DFT results

PET-OMAD-S (machine-learned potential) predicts that NaRb5Se3 (space group P-62m) (remark: without LO-TO splitting) has an ω_max(Γ) of 229 cm⁻¹.
SevenNet-l3i5 (machine-learned potential) predicts that CaPbTi2O5Se (space group Amm2) (remark: without LO-TO splitting) has an ω_max(Γ) of 775 cm⁻¹.
LDA predicts that SiC (space group P6_3/mmc) ([11-20] axis strained uniaxially by +1%) (remark: without LO-TO splitting) has an ω_max(Γ) of 772 cm⁻¹. Measurements on unstrained SiC (3-layer polytype, F-43m) find a highest zone-centre phonon of 795 cm⁻¹ (Raman).
MACE-MPA-0 (machine-learned potential) predicts that TaFeSb (space group F-43m) (on the lattice of VFeSb) (remark: without LO-TO splitting) has an ω_max(Γ) of 238 cm⁻¹.
PBE gives Ge3C (space group P6_3mc) (remark: without LO-TO splitting) an ω_max(Γ) of 619 cm⁻¹.
PBE+D3 predicts that ordered Ga0.5Al0.5N (space group P3m1) (remark: without LO-TO splitting) has an ω_max(Γ) of 701 cm⁻¹.
PET-MAD-S 1.6+D3(BJ) (machine-learned potential) predicts that CuScF4 (space group R-3m) (remark: without LO-TO splitting) has an ω_max(Γ) of 483 cm⁻¹.
PET-OMAD-S+D3(BJ) (machine-learned potential) predicts that O1-NiO2 (space group P-3m1) (+1.5% (0001) biaxial strain, out-of-plane dimension fixed) (remark: without LO-TO splitting) has an ω_max(Γ) of 626 cm⁻¹.
MACE-MPA-0 (machine-learned potential) predicts that Sb4GaAlAs6 (space group P3m1) (remark: without LO-TO splitting) has an ω_max(Γ) of 358 cm⁻¹.
PET-OMat-S+D3(BJ) (machine-learned potential) predicts that ordered AlSe0.25S0.75 (space group P3m1) (remark: without LO-TO splitting) has an ω_max(Γ) of 483 cm⁻¹.
PBEsol predicts that Ga2AsCl (space group Pmn21) (remark: without LO-TO splitting) has an ω_max(Γ) of 291 cm⁻¹.
PBE predicts that ZrZn2 (space group Fd-3m) (on the lattice of TaZn2) (remark: without LO-TO splitting) has an ω_max(Γ) of 325 cm⁻¹.